DFT results

Sr substituting for Mg in wolframite-type MgWO4 [P2/c] (1 in 4) was studied in HSE06, where its calculated largest spacing between adjacent energy levels near the Fermi level equals 4.971 eV and its calculated energy gap between occupied and unoccupied states equals 4.971 eV. In experiments on MgWO4 (P2/c), the optical gap is 4.17 eV (at an unstated temperature, by ultraviolet–visible spectroscopy, on a sample made by solid-state reaction).
Within HSE06, a neutral S vacancy in LaYS2 [R-3m] (28-atom cell, from the pure elements) (remark: doubtful: it includes the strain energy of another functional's geometry) is found to have a ΔE<sub>f</sub> of 4.7 eV.
Within r²SCAN, orthorhombic VFe<sub>2</sub>Sn<sub>3</sub> [Cmmm, orthorhombic] is found to have an atomic volume of 19 Å³ per atom.
Rh substituting for Co (next to 8 Al) in Co4Al3Ge [Pmmm] (1 in 16) was studied in HSE06 (remark: doubtful: it includes the strain energy of another functional's geometry), where its ΔE<sub>sub</sub> equals -1.8 eV.
Within HSE06, a (10-10)-oriented surface of trigonal Ta<sub>2</sub>W<sub>9</sub>Mo [P-3m1, trigonal] (7.8 Å thick film) (remark: doubtful: it includes the strain energy of another functional's geometry) is found to have a specific surface energy of 3.9 J/m^2.
The point defect Pd<sub>Si</sub> in wurtz-stannite MgCu<sub>2</sub>SiS<sub>4</sub> (on 1 of 4 sublattice sites) was studied in vdW-DF-cx (remark: doubtful: it includes the strain energy of another functional's geometry), where its ΔE<sub>sub</sub> equals 2.8 eV.
A (010)-oriented surface of orthorhombic Pd<sub>2</sub>B [Pnnm, orthorhombic] (12.7 Å thick film) was studied in r²SCAN, where its specific surface energy equals 1.7 J/m^2.
The point defect Hf<sub>Sc</sub> in cubic ScZrRuIr [F-43m, cubic] (on 1 of 8 sublattice sites) was studied in r²SCAN+SOC, where its DOS near E<sub>F</sub> (about ±0.4 eV) equals 0.407 states/eV per atom.
A (100)-oriented surface of orthorhombic SrZn<sub>3</sub> [Pmmn, orthorhombic] (6.4 Å thick film) was studied in r²SCAN, where its average nearest-neighbor distance equals 2.676 Å, its distance between the top and bottom atomic planes of the slab equals 5.388 Å and its shortest interatomic contact equals 2.519 Å.
Within r²SCAN, the (010) surface of Pt2B [Pnnm] (8.4 Å film) (remark: doubtful) is found to have a DOS near E<sub>F</sub> (about ±0.2 eV) of 0.271 states/eV per atom.
Within HSE06, the point defect Y<sub>Ca</sub> (14-fold site) in rhombohedral Ca<sub>4</sub>AuAg<sub>2</sub>In [R-3m, rhombohedral] (on 1 of 16 sublattice sites) is found to have a DOS near E<sub>F</sub> (about ±0.4 eV) of 0.457 states/eV per atom.
Within PBEsol, the point defect Vac<sub>H</sub><sup>0</sup> in hexagonal Ca<sub>5</sub>P<sub>3</sub>H [P6<sub>3</sub>/mcm, hexagonal] (36-atom host supercell, chemical potentials taken from the elemental phases) is found to have a ΔE<sub>f</sub> of 1.3 eV.
Within SevenNet-0 (machine-learned potential), a neutral Co-on-V antisite (next to 8 Co and 4 V) in V3Co5 [Cmmm] (32-atom cell, V-rich) is found to have a ΔE<sub>f</sub> of 0.5 eV.
A 2D slab of monoclinic Hf<sub>2</sub>Zr<sub>2</sub>TiSe<sub>10</sub> [Cm, monoclinic] (2-layer) was studied in HSE06+D3, where its VBM depth below vacuum equals 6.0 eV.
Within r²SCAN, the point defect Hg<sub>Ga</sub> in orthorhombic Mg<sub>3</sub>Ga [Pmmn, orthorhombic] (on 1 of 8 sublattice sites) is found to have a ΔE<sub>sub</sub> of -0.3 eV.
A (110)-oriented surface of orthorhombic MnFeAl<sub>2</sub> [Cmcm, orthorhombic] (12.2 Å thick film) was studied in HSE06 (remark: doubtful), where its work function equals 4.5 eV.
A (100)-oriented surface of tetragonal TiFePt<sub>2</sub> [I4/mmm, tetragonal] (3.8 Å thick film) was studied in r²SCAN (remark: doubtful), where its work function equals 4.7 eV.
A (110)-oriented surface of tetragonal CaYRh<sub>2</sub> [P4/mmm, tetragonal] (4.8 Å thick film) was studied in LDA, where its DOS near E<sub>F</sub> (about ±0.2 eV) equals 0.567 states/eV per atom.
A (100)-oriented surface of tetragonal Ba<sub>2</sub>AgO<sub>4</sub> [I4/mmm, tetragonal] (10.3 Å thick film) was studied in r²SCAN, where its work function equals 4.4 eV.
Within PBE0, monoclinic LiSrBO<sub>3</sub> [P2<sub>1</sub>/c, monoclinic] is found to have a calculated largest spacing between adjacent energy levels near the Fermi level of 6.969 eV and a calculated energy gap between occupied and unoccupied states of 6.969 eV. As measured, LiSrBO3 (P21/c) has an optical gap of 5.81 eV (powder, sol-gel phosphor host, Gd-doped samples studied, diffuse reflectance).
Within r²SCAN+SOC, the (100) surface of Pt2AgGa2 [P4/mbm] (11.1 Å film) is found to have a specific surface energy of 1.5 J/m^2.
MoPd5 [Cmmm] was studied in r²SCAN, where its DOS near E<sub>F</sub> (about ±0.4 eV) equals 0.875 states/eV per atom.
Within PBEsol, Ga substituting for Pd in PdSnSe3 [C2/m] (1 in 6) is found to have a calculated largest spacing between adjacent energy levels near the Fermi level of 0.344 eV and a calculated energy gap between occupied and unoccupied states of 0.000 eV.
Within PBEsol, Au substituting for Mg in MgVO3 [Cmcm] (1 in 6) is found to have a net magnetic moment of the simulation cell (spin only) of 5 μB and a largest local magnetic moment (spin contribution) of 0.739 μB.